Simulation summary

| Crystal | Symmetry | System | Functional | Volume per atom [Å3/atom] | measured |
|---|---|---|---|---|---|
| Ti3VGa2N2 | #156 | - | MACE-MPA-0 (machine-learned potential) | 12.7 | - |
| Ti3MoCuNi | #139 | under biaxial strain of -1% in the (110) plane | r²SCAN+rVV10 | 14.2 | - |
| Ge7C | #38 | - | SG4 | 19.7 | - |
| SrCuGe | #194 | under biaxial strain of -0.8% in the (11-20) plane | HSE06 | 23.6 | - |
| Hg4SSe3 | #6 | - | PBEsol | 28.0 | - |
| niggliite (PtSn) | - | - | r²SCAN+SOC | 20.2 | volume = 19.81 Å³/atom (diffraction) |
| Zr2As | #139 | - | LDA | 18.7 | - |
| Ir7Al | #225 | - | r²SCAN | 14.1 | - |
| BaMn2P2O | P4/mmm | - | PBEsol | 16.0 | - |
| Al5PSb4 | #82 | - | r²SCAN | 27.4 | - |
| Sn3SiGe | #160 | - | HISS | 28.7 | - |
| In3Ga4P6As | #160 | under biaxial strain of +1.5% in the (0001) plane | r²SCAN | 23.5 | - |
| RbCd2BO3Br2 | R32 | - | LDA | 25.8 | - |
| AlB2-type NbB2 | #191 | under biaxial strain of -0.8% in the (10-10) plane | MS2 | 9.0 | - |
| VZn3 | #221 | - | LDA | 12.9 | volume = 14.24 Å³/atom (diffraction) |
| YCuS2 | #156 | - | PBEsol | 19.5 | YCuS2 (Pnma): volume = 21.06 Å³/atom (diffraction) |
| AlLaPt | #129 | - | r²SCAN | 22.2 | - |
| Li2TaNbO6 | #38 | - | AM05 | 14.3 | - |
| LiMgZn3Al | #160 | - | r²SCAN+D3(BJ) | 15.7 | - |
| Rh5InAl4 | P4/mmm | - | r²SCAN | 13.9 | - |
| TiPd7 | #225 | under biaxial strain of -1.5% in the (001) plane | GFN1-xTB (tight binding) | 15.4 | - |
| ZnGeSb | #164 | - | optPBE-vdW | 28.2 | - |
| PbBr2 | #225 | - | r²SCAN | 33.3 | PbBr2 (Pnma): volume = 30.34 Å³/atom (diffraction) |
| Sc4InN5 | #71 | - | r²SCAN | 11.6 | - |
| Ca3Sc4O9 | #146 | - | rigid-ion Morse (force field) | 13.0 | - |
| SrPd3Au2 | #65 | - | AM05 | 19.1 | - |
| Y2Cu2GeSn | #187 | - | r²SCAN | 20.6 | - |
| GaAlSSe2 | #9 | under biaxial strain of -1.5% in the (001) plane | LDA | 22.1 | - |
| MgCdZnSe3 | #8 | - | LDA | 24.7 | - |
| Sn3Si5GeC3 | #8 | - | HSE06 | 18.1 | - |
| YHfN | #187 | - | PBEsol | 17.1 | - |
| Hf3NbC2N2 | P4mm | - | PBEsol | 11.6 | - |